Calculated properties

HSE predicts that KY(TeO<sub>3</sub>)<sub>2</sub> (Pnma) (geometry: r2SCAN) has a calculated direct band gap of 4.23 eV.

G₀W₀@HSE06 predicts that Cs<sub>3</sub>Nb<sub>2</sub>AsSe<sub>11</sub> (Cc) (lattice parameters and atomic positions from r2SCAN+rVV10) has a calculated direct band gap of 2.69 eV.

GGA-PBE gives CoSb3 (Im-3) a calculated direct band gap of 0.16 eV. Experiment gives it a band gap of 0.04 eV (skutterudite, p-type, low-temperature quantum oscillations, Shubnikov-de Haas).

G₀W₀@r2SCAN gives δ-CsPbI<sub>3</sub> (Pnma) (lattice parameters and atomic positions from r2SCAN+rVV10) a calculated direct band gap of 4.04 eV.

MS2 predicts that Ga<sub>4</sub>SnSe<sub>7</sub> (Pc) has a calculated direct band gap of 2.11 eV. In the lab, it shows a band gap of 2.55 eV (monoclinic, single crystal).

evGW0 gives Li<sub>2</sub>SO<sub>4</sub>·H<sub>2</sub>O (P2<sub>1</sub>) (geometry: r2SCAN) a calculated direct band gap of 10.20 eV.

HSE06 with spin-orbit coupling predicts that SrZrO<sub>3</sub> (Pnma) (geometry: r2SCAN) has a calculated direct band gap of 5.34 eV.

r²SCAN gives AlVTe<sub>2</sub>O<sub>8</sub> (P2<sub>1</sub>/c) a calculated direct band gap of 3.06 eV. As measured, AlVTe2O8 (P21/c) has a band gap of 2.9 eV (UV-vis diffuse reflectance).